* In5P3AsSb (R3m, no. 160): DFT (PBE) shear modulus (Hill average) 15.39 GPa, Young's modulus (Hill average) 41.92 GPa, elastic constant C11 72.05 GPa, elastic constant C12 51.00 GPa, elastic constant C13 27.86 GPa, elastic constant C33 98.67 GPa
* Cd10SeSTe8 (Pm, no. 6): Stillinger-Weber (force field) shear modulus (Hill average) 21.97 GPa, Young's modulus (Hill average) 56.73 GPa, highest zone-centre vibration of the computed cell 327.7 cm⁻¹, energy of mixing from Cd5STe4 and Cd5SeTe4 in the Cm structure -0.401 meV/atom, Poisson's ratio (Hill average) 0.291, longitudinal speed of sound in a polycrystal 3.587 km/s
* ordered Si0.25Ge0.75C (P-43m, no. 215): r2SCAN meta-GGA shear modulus (Hill average) 168.4 GPa, Young's modulus (Hill average) 396.1 GPa, energy of mixing from SiC and GeC in the F-43m structure 6.127 meV/atom, Poisson's ratio (Hill average) 0.176, Vickers hardness (empirical estimate) 25.43 GPa, longitudinal speed of sound in a polycrystal 9.028 km/s
* cobalt metastannate (R3c, no. 161): PET-OMat-S (machine-learned potential) (remark: not the ground state) shear modulus (Hill average) 72.56 GPa, Young's modulus (Hill average) 189.9 GPa, elastic constant C11 279.0 GPa, elastic constant C12 132.0 GPa, elastic constant C13 114.0 GPa, elastic constant C33 226.0 GPa
* L10 CuNi: r2SCAN meta-GGA shear modulus (Hill average) 70.52 GPa, Young's modulus (Hill average) 188.9 GPa, energy of mixing from Ni and Cu in the Fm-3m structure 83.18 meV/atom, Poisson's ratio (Hill average) 0.339, longitudinal speed of sound in a polycrystal 5.569 km/s, transverse speed of sound in a polycrystal 2.748 km/s; vs measured: Cu0.5Ni0.5 (alloy, Fm-3m): Young's modulus = 200 GPa (film, homogeneous annealed foil, (111) texture, in-plane, microtensile test)
* ZrPtSi2 (Pmn21, no. 31): PET-OMat-S (machine-learned potential) shear modulus (Hill average) 54.82 GPa, Young's modulus (Hill average) 146.7 GPa
* ordered Ta0.5Nb0.5P (Imm2, no. 44): r2SCAN meta-GGA shear modulus (Hill average) 112.6 GPa, Young's modulus (Hill average) 285.4 GPa
* Pb2SnSiO6 (R-3): SevenNet-0 (machine-learned potential) shear modulus (Hill average) 57.29 GPa, Young's modulus (Hill average) 155.1 GPa, highest zone-centre vibration of the computed cell 818.5 cm⁻¹, energy of mixing from PbSnO3 and PbSiO3 in the R3c structure -26.01 meV/atom, Poisson's ratio (Hill average) 0.354, longitudinal speed of sound in a polycrystal 5.284 km/s
* IrCo (C2/m, no. 12): MACE-MPA-0 (machine-learned potential) shear modulus (Hill average) 156.2 GPa, Young's modulus (Hill average) 392.6 GPa, Poisson's ratio (Hill average) 0.257, longitudinal speed of sound in a polycrystal 5.439 km/s, transverse speed of sound in a polycrystal 3.109 km/s, elastic Debye temperature 438.4 K
* SnSi5N8 (Pm): PET-OMat-S+D3(BJ) (machine-learned potential) shear modulus (Hill average) 85.10 GPa, Young's modulus (Hill average) 218.5 GPa, highest zone-centre vibration of the computed cell 1064 cm⁻¹, Poisson's ratio (Hill average) 0.284, Vickers hardness (empirical estimate) 12.85 GPa, longitudinal speed of sound in a polycrystal 8.500 km/s
* ordered Mg0.5Zn0.5F2 (Cmmm, no. 65): SevenNet-l3i5 (machine-learned potential) shear modulus (Hill average) 40.32 GPa, Young's modulus (Hill average) 105.9 GPa
* ordered Si0.875Ge0.125 (P-43m, no. 215): DFT (PBEsol) shear modulus (Hill average) 59.70 GPa, Young's modulus (Hill average) 146.9 GPa, energy of mixing from Si and Ge in the Fd-3m structure 7.238 meV/atom, Poisson's ratio (Hill average) 0.230, Vickers hardness (empirical estimate) 9.014 GPa, longitudinal speed of sound in a polycrystal 7.893 km/s
* Cs2BrCl (Fm-3m): PBE+D3(BJ) shear modulus (Hill average) 8.85 GPa, Young's modulus (Hill average) 22.45 GPa, highest zone-centre vibration of the computed cell 98.29 cm⁻¹, energy of mixing from CsBr and CsCl in the Pm-3m structure 7.197 meV/atom, Poisson's ratio (Hill average) 0.269, longitudinal speed of sound in a polycrystal 2.590 km/s
* ordered Sc0.5In0.5N (P2/m, no. 10): PET-OMat-S (machine-learned potential) shear modulus (Hill average) 100.8 GPa, Young's modulus (Hill average) 254.3 GPa, Poisson's ratio (Hill average) 0.261, longitudinal speed of sound in a polycrystal 7.015 km/s, transverse speed of sound in a polycrystal 3.987 km/s, elastic Debye temperature 571.8 K
* Mg2SiGeO6 (Cm, no. 8): rigid-ion Morse (force field) shear modulus (Hill average) 71.17 GPa, Young's modulus (Hill average) 181.2 GPa, highest zone-centre vibration of the computed cell 917.2 cm⁻¹, energy of mixing from MgGeO3 and MgSiO3 in the C2/m structure 11.23 meV/atom, Poisson's ratio (Hill average) 0.273, longitudinal speed of sound in a polycrystal 7.726 km/s
* CaCdCl4 (C2/m, no. 12): PBE+D3 shear modulus (Hill average) 10.16 GPa, Young's modulus (Hill average) 26.26 GPa
* β-lutetium pyrosilicate: DFT (PBEsol) shear modulus (Hill average) 66.04 GPa, Young's modulus (Hill average) 173.3 GPa; vs measured: Young's modulus = 198 GPa (beta (type C), ceramic, 300 K, nanoindentation)
* In8TeSSe6 (Cm): PET-OMAD-S+D3(BJ) (machine-learned potential) shear modulus (Hill average) 16.81 GPa, Young's modulus (Hill average) 43.33 GPa, Poisson's ratio (Hill average) 0.289
* Si7Ge2C2Sn3 (Cm): PET-MAD-S 1.6 (machine-learned potential) shear modulus (Hill average) 49.89 GPa, Young's modulus (Hill average) 124.5 GPa, highest zone-centre vibration of the computed cell 738.9 cm⁻¹, Poisson's ratio (Hill average) 0.247, longitudinal speed of sound in a polycrystal 5.875 km/s, transverse speed of sound in a polycrystal 3.404 km/s
* Sr2RuPbO6 (C2/m, no. 12): MACE-MPA-0 (machine-learned potential) shear modulus (Hill average) 52.83 GPa, Young's modulus (Hill average) 136.5 GPa, highest zone-centre vibration of the computed cell 547.2 cm⁻¹, energy of mixing from SrRuO3 and SrPbO3 in the Cmcm structure 19.31 meV/atom
* As4P3Br3 (Cm, no. 8): PET-MAD-S 1.6+D3(BJ) (machine-learned potential) shear modulus (Hill average) 10.01 GPa, Young's modulus (Hill average) 25.72 GPa
* MgGeAsP (I212121, no. 24): SevenNet-0 (machine-learned potential) shear modulus (Hill average) 18.68 GPa, Young's modulus (Hill average) 50.47 GPa, highest zone-centre vibration of the computed cell 339.5 cm⁻¹, energy of mixing from MgGeP2 and MgGeAs2 in the I-42d structure -6.624 meV/atom, Poisson's ratio (Hill average) 0.351, longitudinal speed of sound in a polycrystal 4.810 km/s
* Hf3CN2 (I4/mmm): PET-OMAD-S (machine-learned potential) shear modulus (Hill average) 167.4 GPa, Young's modulus (Hill average) 411.1 GPa, elastic constant C11 466.7 GPa, elastic constant C12 193.0 GPa, elastic constant C13 101.1 GPa, elastic constant C33 541.1 GPa
* Nb4P4Se3S (C2, no. 5): SevenNet-0 (machine-learned potential) shear modulus (Hill average) 39.16 GPa, Young's modulus (Hill average) 105.4 GPa, highest zone-centre vibration of the computed cell 413.4 cm⁻¹, energy of mixing from NbPSe and NbPS in the Immm structure 5.635 meV/atom, Poisson's ratio (Hill average) 0.345, longitudinal speed of sound in a polycrystal 5.292 km/s